Calculated properties

[PBE+D3] wurtzite ZnTe(11-20) slab in P63mc, No. 186, 8.7 Å thin film: calculated smallest direct gap = 2.309 eV; vs lab value: ZnTe (P63mc): optical gap = 3.13 eV (nanostructure, 1.5 nm, (11-20) face, UV-Vis absorption)
[HSE06] beta-Si3N4 in P63/m, (0001) surface, 4.4 Å film: calculated smallest direct gap = 2.610 eV; vs lab value: bulk Si3N4 (Fd-3m): band gap = 4.85 eV (powder, soft X-ray emission and absorption)
[rev-vdW-DF2] WMoS4 in Pmma: calculated smallest direct gap = 1.466 eV; vs lab value: Mo0.5W0.5S2 (alloy, 2H, P63/mmc): smallest direct gap = 1.94 eV (80 K, reflectance spectroscopy)
[r2SCAN] GeBi2Te4 in R3m, sheet, 1 layer: calculated smallest direct gap = 0.722 eV; vs lab value: bulk GeBi2Te4 (R-3m): band gap = 0.2 eV (0 K)
[PBE0@PBE] SiGe2N4 in P21/m: calculated smallest direct gap = 5.053 eV
[WC] Mg2ZnCl6 in C2/m, No. 12, 2D form, 2-layer stack: calculated smallest direct gap = 4.919 eV
[WC] Mg3ZnO4 in P3m1, (11-20) surface, 4.9 Å film: calculated smallest direct gap = 2.362 eV
[HSE06] In2Ga2P3As in R3m, (11-20) surface, 10.2 Å film: calculated smallest direct gap = 1.808 eV
[PBE0@PBE] In2GaPAs2(010) slab in Cm, No. 8, 6.2 Å thin film: calculated smallest direct gap = 2.167 eV
[HSE06@PBE] CsCl-type CsBr in Pm-3m, (110) surface, 6.0 Å film: calculated smallest direct gap = 5.032 eV; vs lab value: bulk CsBr (CsCl type, Pm-3m): band gap = 7.3 eV (mostly low-temperature values)
[PBE] BaAg2SnS4 in I222, No. 23: calculated smallest direct gap = 0.983 eV
[PW91] ordered Mg0.5Zn0.5O(11-20) slab in P3m1, No. 156, 4.9 Å thin film: calculated smallest direct gap = 2.252 eV; vs lab value: Mg0.5Zn0.5O (alloy, P63mc): band gap = 4.5 eV (film)
[PBE0@PBE] ordered Hf0.5Zr0.5O2(100) slab in Pmmn, No. 59, 7.1 Å thin film: calculated smallest direct gap = 6.225 eV
[LDA] Hf2ZrS6 in R-3, No. 148, 2D form, 2-layer stack: calculated smallest direct gap = 1.467 eV
[r2SCAN] MgSnN2(11-20) slab in R3m, No. 160, 6.7 Å thin film: calculated smallest direct gap = 0.685 eV; vs lab value: bulk MgSnN2 (alloy, Fm-3m): band gap = 2.3 eV
[HSE06@PBE] YCl3 in C2/m, No. 12: calculated smallest direct gap = 6.203 eV
[PBE+D3] GeSiO4 in Pc, (010) surface, 15.3 Å film: calculated smallest direct gap = 1.638 eV
[HSE06@PBE] InAlPSb(11-20) slab in R3m, No. 160, 8.6 Å thin film: calculated smallest direct gap = 1.725 eV
[LDA] GeBiSbTe4 in R3m, No. 160, 2D form, 1-layer: calculated smallest direct gap = 0.447 eV; vs lab value: bulk GeBiSbTe4 (trigonal, R-3m): band gap = 0.2 eV
[HSE06@PBE] BaSrO2, (11-20) film, about 8 Å thick ({110} on the underlying cubic axes), with Pb for the outermost Ba: calculated smallest direct gap = 4.120 eV
[HSE06@PBE] HfO2, film with its surfaces parallel to the (100) planes, approximately 10 Å thick, with S on the outermost O sites: calculated smallest direct gap = 3.062 eV
[vdW-DF2] ordered Cd0.5Zn0.5Se(11-20) slab in P3m1, No. 156, 8.3 Å thin film: calculated smallest direct gap = 1.434 eV; vs lab value: bulk Cd0.5Zn0.5Se (alloy, F-43m): band gap = 2.1 eV (experimental value quoted from Adachi's 2009 compilation)
[PW91] FeAsS(001) slab in P21/c, No. 14, 5.2 Å thin film (remark: doubtful: the gap is so narrow that the bands may be crossed or inverted): calculated smallest direct gap = 0.033 eV; vs lab value: bulk FeAsS (P21/c): band gap = 0.78 eV
[PBE0@PBE] rhombohedral GeTe(11-20) slab, 10.4 Å thin film: calculated smallest direct gap = 1.478 eV
[LAK] RbF(001) slab in Fm-3m, No. 225, 10.9 Å thin film: calculated smallest direct gap = 5.830 eV; vs lab value: bulk RbF (rock salt, Fm-3m): band gap = 10.3 eV (mostly low-temperature values)
[PBE+D3(BJ)] ordered W0.5Mo0.5Se2 in Pmmn, No. 59, 2D form, 3-layer stack: calculated smallest direct gap = 1.221 eV; vs lab value: bulk W0.5Mo0.5Se2 (alloy, P63/mmc): smallest direct gap = 1.6 eV (80 K, reflectance)
[PBE+D4] TeO3(11-20) slab in R-3c, No. 167, 5.1 Å thin film: calculated smallest direct gap = 0.777 eV
[PBE0@PBE] Ga2AlP2As in Cm, No. 8: calculated smallest direct gap = 3.004 eV
[HSE06@PBE] scheelite-type PbWO4 in I41/a, No. 88: calculated smallest direct gap = 4.760 eV; vs lab value: band gap = 3.9 eV (scheelite)
[PBE0+D3(BJ)-ATM] GaS in R-3m, No. 166, 2D form, 3-layer stack: calculated smallest direct gap = 3.503 eV; vs lab value: GaS (3-layer polytype, R-3m): band gap = 2.55 eV (film, room-temperature photoluminescence)
[PBEsol] cristobalite-type BAsO4(100) slab, 4.5 Å thin film: calculated smallest direct gap = 2.829 eV
[PBEsol] SiO2, (110) film, about 11 Å thick, with Se for the outermost O: calculated smallest direct gap = 2.556 eV